Zn2SeS (P4/nmm), 2 + 2 superlattice
functional: DFT-LDA
V/N: 17.0 Å³ per atom

Mg4Ru2CuAg (No. 123), superlattice with a 2 + 2 repeat
functional: DFT (PBEsol)
V/N: 15.3 Å³ per atom

Ba4SbBiO (I4mm)
functional: DFT (r2SCAN)
V/N: 37.3 Å³ per atom

HfRh2AsP (No. 164), superlattice with a 2 + 2 repeat
functional: DFT (PBEsol)
V/N: 16.1 Å³ per atom

Pt4CuAuIn2 (No. 129), superlattice with a 2 + 2 repeat
functional: DFT (PBEsol)
V/N: 15.8 Å³ per atom

Ca4Mg3Cd (Im-3m)
functional: PET-OMat-S (machine-learned potential)
V/N: 30.4 Å³ per atom

CrMnAsP (No. 6), superlattice with a 1 + 1 repeat
functional: SevenNet-0 (machine-learned potential)
V/N: 13.3 Å³ per atom

CsGdS2 (No. 166)
functional: MACE-MPA-0+D3(BJ) (machine-learned potential)
V/N: 29.0 Å³ per atom
experiment: volume = 29.41 Å³/atom (293 K, diffraction)

Zr3SiB (No. 63)
functional: PET-OMat-S (machine-learned potential)
V/N: 18.0 Å³ per atom

Hf2Zn (I4/mmm)
functional: hybrid DFT (HSE06)
V/N: 20.0 Å³ per atom

Ti3Mn3O (P31m), 1 + 1 superlattice
functional: MACE-MPA-0 (machine-learned potential)
V/N: 15.7 Å³ per atom

scheelite-type BaMoO4
functional: hybrid DFT (HSE06)
V/N: 16.8 Å³ per atom
experiment: volume = 16.67 Å³/atom (298 K, diffraction)